First-principles data

Compound; Symmetry; System; expt.; Method; Result
Au2 Ba1 Se1 Si1 Te3; P1, no. 1; +1.6% uniaxial strain along [100]; -; evGW0@r2SCAN; calculated smallest direct gap 1.734 eV
gamma-InSe; -; -2% uniaxial strain along [1-100]; unstrained InSe (rhombohedral, R3m): smallest direct gap 1.35 eV; DD-RSH-CAM; calculated smallest direct gap 1.625 eV
ordered In0.5Al0.5P0.75As0.25; R3m, no. 160; -1.5% biaxial strain in the (0001) plane; -; r²SCAN; calculated smallest direct gap 1.307 eV
SrCaSn2O6; Pmc21; on the lattice of SrCaPb2O6; -; HISS; calculated smallest direct gap 3.710 eV
Cd1 Cu2 Sn1 Te4; I-42m, no. 121; -; -; HSE06; calculated smallest direct gap 0.741 eV
defect chalcopyrite CdIn2Te4; I-4, no. 82; at 3 GPa; CdIn2Te4 (I-4) at ambient pressure: smallest direct gap 1.25 eV; PBEsol+D3; calculated smallest direct gap 0.845 eV
Ca2 S1 Se2 Sn1; Imm2, no. 44; +2.25% biaxial strain in the (001) plane; -; HSE06; calculated smallest direct gap 1.899 eV
Cl2 Sr1; P4_2/mnm, no. 136; -; Cl2 Sr1 (Fm-3m): band gap 7.5 eV (Cl K and L2); B3PW91; calculated smallest direct gap 7.050 eV
Ga2 Hf1 Mg1 O6; R3, no. 146; -; -; DD-r2SCANH; calculated smallest direct gap 6.727 eV
NaYIn2Cl6; R3; -; -; evGW@r2SCAN; calculated smallest direct gap 6.526 eV
As1 Cu1 Na2 S4; I-42m, no. 121; -; -; HSE06; calculated smallest direct gap 1.927 eV
LiTiRhPb; F-43m; +1% uniaxial strain along [001]; -; HSE06; calculated smallest direct gap 1.966 eV
Ba2 Ge1 Se4; Ama2, no. 40; -; -; PBEsol; calculated smallest direct gap 1.872 eV
ordered In0.6Ga0.2Al0.2P; Cm, no. 8; -; -; PBEsol; calculated smallest direct gap 1.142 eV
O10 Sb1 Ta1 V2; Amm2, no. 38; -; -; LDA+U; calculated smallest direct gap 1.941 eV
Al2 N3 Sc1; P-6m2, no. 187; +1.5% uniaxial strain along [1-100]; -; DSH; calculated smallest direct gap 4.013 eV
Al1 Hg1 Se1 Te3 Tl1; P1, no. 1; -; -; HSE06; calculated smallest direct gap 1.179 eV
ordered Cd0.25Hg0.25Zn0.5Se; P3m1, no. 156; -; -; HSE06; calculated smallest direct gap 1.060 eV
Cl2 Cs2 I2 Sn1; I4/mmm, no. 139; +1.6% biaxial strain in the (100) plane; unstrained Cl2 Cs2 I2 Sn1 (I4/mmm): optical gap 2.62 eV; HSE06; "calculated smallest direct gap 2.179 eV; E_strain 1.922 meV atom⁻¹; average in-plane stress (tensile positive) 0.416 GPa"
Ca1 Mg1 Se2; R-3m, no. 166; -; -; DD-RSH-CAM; calculated smallest direct gap 3.911 eV
F6 K1 Na1 Ti1; P312, no. 149; +3% biaxial strain in the (10-10) plane; -; GW (G0W0@r2SCAN); calculated smallest direct gap 9.931 eV
C4 Si3 Ti1; P-4m2, no. 115; at 16 GPa; -; GFN1-xTB (tight binding); calculated smallest direct gap 0.947 eV
ZnS; P3m1; +1% biaxial strain in the (11-20) plane; unstrained ZnS (zinc blende, F-43m): band gap 3.68 eV (direct, bulk); HSE06; calculated smallest direct gap 3.314 eV
Cs2 H4 Mg1; I4/mmm, no. 139; +1.2% biaxial strain in the (100) plane; -; LDA (VWN); calculated smallest direct gap 2.873 eV
Ag1 As1 Na2 Te4; I-4, no. 82; -; -; BEEF-vdW; calculated smallest direct gap 0.390 eV
alpha-Bi2SeO5; Aem2, no. 39; +0.8% biaxial strain in the (100) plane; -; HSE06+D3(BJ); calculated smallest direct gap 4.137 eV
Cu2 In1 La1 O4; P-3m1, no. 164; +1.5% biaxial strain in the (0001) plane; -; PBEsol; calculated smallest direct gap 0.418 eV
Na2 Nb1 O4 Tl1; I-42m, no. 121; -3% biaxial strain in the (001) plane; -; LDA; calculated smallest direct gap 3.399 eV
Cd3 Hg1 Te6 Zn2; Cm, no. 8; +1% biaxial strain in the (100) plane; -; r2SCAN+SOC; calculated smallest direct gap 0.636 eV
ordered In0.5Ga0.5S0.5Te0.25Se0.25; Pm, no. 6; -; -; HSE06; calculated smallest direct gap 2.037 eV
Ge2SSe3; Cm; -3.6% biaxial strain in the (001) plane; -; PBEsol+D3(BJ); calculated smallest direct gap 0.523 eV
MgAgAs-type ScAuSn; -; -; -; TASK; calculated smallest direct gap 1.595 eV